Calculated properties

We ran DFT-r2SCAN on tetragonal Sc3Ni2Zn (#123) (+1.2% biaxial strain in the (100) plane) and found that its softest optical mode frequency at q = 0 (negative if unstable) is 92.10 cm^-1.
We ran DFT-r2SCAN on orthorhombic W3VSi4 (#47) and found that its formation energy from the elements is 0.09 eV/atom.
We ran PET-OMAD-S (machine-learned potential) on tetragonal AgCd2GaTe4 (#121) (-0.5% biaxial strain in the (001) plane) and found that its volume is 32.0 A^3/atom.
We ran DFT-HSE06 on HfTiNbGe (P4mm) and found that its volume is 17.7 A^3/atom.
We ran r2SCAN-L on monoclinic La2GaCu3O6 (#12) (remark: doubtful: it includes the strain energy of another functional's geometry) and found that its formation energy from the elements is -2.05 eV/atom.
We ran PET-OMat-S (machine-learned potential) on orthorhombic CoGaS (#31) (on the lattice of IrGaS) (remark: without LO-TO splitting) and found that its maximum zone-center phonon frequency (no LO-TO splitting) is 339 cm^-1.
We ran PET-MAD-S 1.6+D3(BJ) (machine-learned potential) on rhombohedral indium monotelluride (#160) (-3% biaxial strain in the (0001) plane) and found that its softest optical mode frequency at q = 0 (negative if unstable) is 32.96 cm^-1.
We ran PET-OMat-S (machine-learned potential) on BiCuO4 (Cmmm) (-1% biaxial strain in the (001) plane) (remark: without LO-TO splitting) and found that its maximum zone-center phonon frequency (no LO-TO splitting) is 562 cm^-1.
We ran r2SCAN+rVV10 on cubic RhCu7 (#225) and found that its formation energy from the elements is 0.01 eV/atom.
When tetragonal ZnFe7N2 (#139) is calculated with MS0, the average DOS within approximately ±0.2 eV of the Fermi level is 0.663 states/eV per atom, the degree of spin polarisation around E_F is -67.85 % and the largest atomic spin magnetic moment is 3.010 μ_B.
We ran DFT-HSE06 on monoclinic yttria and found that its theoretical smallest direct gap is 5.841 eV. When Y2O3 (cubic bixbyite, Ia-3) is measured, the optical gap is 5.71 eV (powder, diffuse reflectance).
When CaCrOS (Cmc21) is calculated with DFT-HSE06 (remark: doubtful), the theoretical band gap is 1.50 eV.
We ran DFT-HSE06 on Sr2Ga2Al2TeS7 (Cm) and found that its theoretical band gap is 3.79 eV.
We ran SCAN on rhombohedral PbCdSSe (#160) (remark: doubtful: it includes the strain energy of another functional's geometry) and found that its formation energy from the elements is -0.59 eV/atom.
We ran DFT-PBEsol on SrSnSb2O8 (C2/m) (remark: without LO-TO splitting) and found that its maximum zone-center phonon frequency (no LO-TO splitting) is 782 cm^-1.
We ran rVV10 on hexagonal Ga4Se3S (#186) (+2.4% biaxial strain in the (0001) plane) (remark: without LO-TO splitting) and found that its maximum zone-center phonon frequency (no LO-TO splitting) is 291 cm^-1. Experimentally, unstrained Ga4Se3S (alloy, P-6m2) has a highest zone-centre phonon of 324.9 cm⁻¹ (300 K, Raman scattering).
When rhombohedral Cd6HgS6Se (#160) is calculated with DFT-HSE06, the theoretical smallest direct gap is 1.307 eV.
When SrIn2PbCl6 (R3) (on the lattice of CaIn2PbCl6) is calculated with DFT-r2SCAN, the average nearest-neighbor distance ⟨d_NN⟩ is 2.906 Å and the average distance from the Sr site to its 6 nearest neighbors is 2.855 Å.
When CsH2I (Pmmn) is calculated with r2SCAN+D3(BJ), the formation energy from the elements is -0.98 eV/atom.
We ran DFT-PBEsol on tetragonal K2NaNbO4 (#82) and found that its electron effective mass is 0.64 m_e.
When cubic Sr4Ga6O12Te (#217) (on the lattice of Sr4Al6O12Te) is calculated with LC-ωPBE, the theoretical smallest direct gap is 8.544 eV.
We ran DFT (LDA) on cubic MgZnIn2F6 (#225) and found that its harmonic average of the effective mass of holes over crystal directions is 1.374 m_e.
When orthorhombic KNa2P (#59) is calculated with DFT (LDA), the electron effective mass is 0.10 m_e.
When tetragonal Ba2ScO3F (#129) is calculated with HSEsol, the theoretical smallest direct gap is 5.182 eV and the harmonic average of the effective mass of holes over crystal directions is 2.231 m_e.
When trigonal Ga3N2As (#156) (-2% biaxial strain in the (10-10) plane) is calculated with DFT-HSE06, the theoretical band gap is 0.00 eV.
We ran SevenNet-0 (machine-learned potential) on orthorhombic PdSbAs (#31) (-0.8% biaxial strain in the (001) plane) (remark: doubtful: it relaxed to a cell whose proportions differ from the given one's by over 8%; without LO-TO splitting) and found that its maximum zone-center phonon frequency (no LO-TO splitting) is 189 cm^-1.
We ran DFT (LDA) on trigonal BaBiAsO6 (#149) (on the lattice of SrBiAsO6) and found that its softest optical mode frequency at q = 0 (negative if unstable) is 59.92 cm^-1, its mean electronic dielectric constant ε_∞ is 4.288, its n_∞ (orientational average) is 2.071 and its n_e − n_o is -0.290.
We ran HSE06+BSE on orthorhombic zinc silicon nitride (#33) (+1.8% shear strain between [001] and [100]) and found that its real part of the complex refractive index at 589 nm with excitonic effects is 2.300. Experiment gives ZnSiN2 (Pna21) a refractive index of 2.205 (film, at 676.4 nm, along c, TE max guided mode, assumed to be n_z).
When monoclinic AlBiO2 (#12) is calculated with DFT-HSE06, the average DOS within approximately ±0.4 eV of the Fermi level is 0.133 states/eV per atom.
When tetragonal ScAgSe2 (#113) is calculated with DFT-PBEsol (remark: without LO-TO splitting), the maximum zone-center phonon frequency (no LO-TO splitting) is 221 cm^-1.
When monoclinic CaP4 (#14) is calculated with DFT-PBEsol, the polycrystalline shear modulus in the Voigt-Reuss-Hill approximation is 22.17 GPa, the Young's modulus (Voigt–Reuss–Hill average) is 58.11 GPa, the Poisson's ratio (Hill) is 0.311, the polycrystalline longitudinal sound velocity is 5.783 km s⁻¹ and the transverse elastic wave velocity in the polycrystal is 3.031 km s⁻¹.
When tetragonal MoFe3 (#139) is calculated with DFT-PBEsol (remark: doubtful), the elastic constant C12 is 206.9 GPa, the elastic constant C13 is 203.4 GPa, the elastic constant C33 is 341.0 GPa, the elastic constant C44 is 182.8 GPa, the largest atomic spin magnetic moment is 0.877 μ_B and the Poisson's ratio (Hill) is 0.280.